Computed values

TiTa2C3 (space group P-3m1) (on the lattice of ZrTa2C3) was studied in PBEsol, where its average distance from each atom to its closest neighbor equals 2.249 Å and its mean distance between the titanium site and the 6 closest atoms equals 2.249 Å. Within PBEsol, ThCr2Si2-type SrCo2Si2 (space group I4/mmm) is found to have an elastic stiffness c33 of 86.90 GPa, an elastic stiffness c44 of 88.06 GPa, an isotropic Poisson ratio (VRH) of 0.193, a polycrystalline longitudinal elastic wave velocity vl of 5.745 km/s, a S-wave velocity of the polycrystalline material of 3.544 km/s and a Debye temperature from elastic constants of 462.6 K. Within PET-OMat-S (machine-learned potential), Al₃CoCu (space group No. 156) is found to have an average volume per atom of 14.2 Å^3/atom. Within PET-OMAD-S (machine-learned potential), ZnTe (space group F-43m) (at 4.5 GPa) (remark: without LO-TO splitting) is found to have a highest optical phonon frequency at Γ of 210 cm-1. When ZnTe (F-43m) at ambient pressure is measured, the highest zone-centre phonon is 176.8 cm⁻¹ (inelastic neutron scattering at room temperature). Within r2SCAN, AlB2-type HfB2 (space group P6/mmm) is found to have a bulk resistivity at room temperature of 5.0 μΩ cm. When it is measured, the resistivity is 10 μΩ cm. Within revPBE, aluminium (Al) (+1% uniaxial strain along [110], other dimensions held) is found to have a DOS within ~0.2 eV of EF of 0.388 states/eV per atom, an average vF of 14.94 10⁵ m/s, a directionally averaged bare plasma frequency of 12.44 eV, a ρ × λ (directional average) of 5.028 10⁻¹⁶ Ω m², a strain energy of 0.981 meV atom⁻¹ and an applied uniaxial stress (σ > 0 for tension) of 1.599 GPa. Measurements on unstrained Al (Fm-3m) find a plasma energy of 14.76 eV (Drude fit to measurements, epsilon infinity taken as 1) and a product of resistivity and mean free path of 7.6 10⁻¹⁶ Ω m² (single crystal, by Fuchs' model, residual resistivity against thickness). Within PBEsol, CsCl-type AlIr (at 8 GPa) (remark: doubtful) is found to have a DOS within ~0.2 eV of EF of 0.213 states/eV per atom. AsHgK (space group No. 194) was studied in PBEsol, where its calculated density equals 5.898 g/cm3, its average distance from each atom to its closest neighbor equals 2.948 Å, its unit-cell edge length a equals 4.531 Å, its c equals 9.966 Å and its mean distance between the mercury site and the 3 closest atoms equals 2.616 Å. In experiments on it, a = 4.506, c = 9.976 Å (diffraction).